First-principles data

SrCaTiSnO6 (space group I-4), -1.5% biaxial strain in the (100) plane, other dimensions held by PBE -> theoretical E_gap 3.10 eV
WNb intermetallic (space group Pm-3m, cubic) by PET-OMat-S (machine-learned potential) -> formation enthalpy -0.01 eV per atom
zinc-blende CdTe (space group F-43m, cubic), -3% biaxial strain parallel to (001), zero out-of-plane strain by SevenNet-0 (machine-learned potential) (remark: without LO-TO splitting) -> top zone-centre optical mode 146 cm-1; vs experiment: unstrained CdTe (F-43m): highest zone-centre phonon 141 cm⁻¹ (Raman scattering)
TiMo intermetallic (space group Cmmm, orthorhombic), under uniaxial strain of -2.4% in the [010] direction, other dimensions fixed by EAM (force field) (remark: doubtful: it relaxed to a cell whose proportions differ from the given one's by over 8%) -> strain energy Es 8.861 meV/atom, uniaxial stress σ (positive in tension) -7.340 GPa
IrAl3 intermetallic (space group Pm-3m, cubic) by PBEsol -> average volume per atom 14.2 Å^3/atom
ordered Ge0.125Sn0.875 (space group P-43m, cubic), ε_[110] = +1.6%, uniaxial by SCAN -> electronic density of states near the Fermi level (within about 0.2 eV) 0.082 states/eV per atom, strain energy Es 1.528 meV/atom, uniaxial stress σ (positive in tension) 0.946 GPa
ordered ReS1.5Se0.5 (space group P-6m2, hexagonal) by PBE+D3(BJ) -> average volume per atom 17.4 Å^3/atom
La2SSe2 (space group P-6m2) by LDA (remark: without LO-TO splitting) -> top zone-centre optical mode 332 cm-1
ordered Mg0.625Zn0.375O (space group R3m, rhombohedral), (0001) plane strained biaxially by -2.25% by rigid-ion Morse (force field) -> strain energy Es 11.41 meV/atom, ⟨σ∥⟩ (tension positive) -9.022 GPa
ZrSiO4 (space group P21, monoclinic) by MACE-MPA-0 (machine-learned potential) -> formation enthalpy -3.01 eV per atom; vs experiment: ZrSiO4 (I41/amd): formation enthalpy -2024 kJ/mol (298 K, NIST-JANAF thermochemical tables)
ordered In0.5Ga0.5Sb (space group P3m1, trigonal), under 3 GPa by PBE (remark: without LO-TO splitting) -> top zone-centre optical mode 229 cm-1
Ba2SrTi3O9 (space group Pm), +2.4% biaxial strain in the (001) plane by PBEsol -> average volume per atom 12.8 Å^3/atom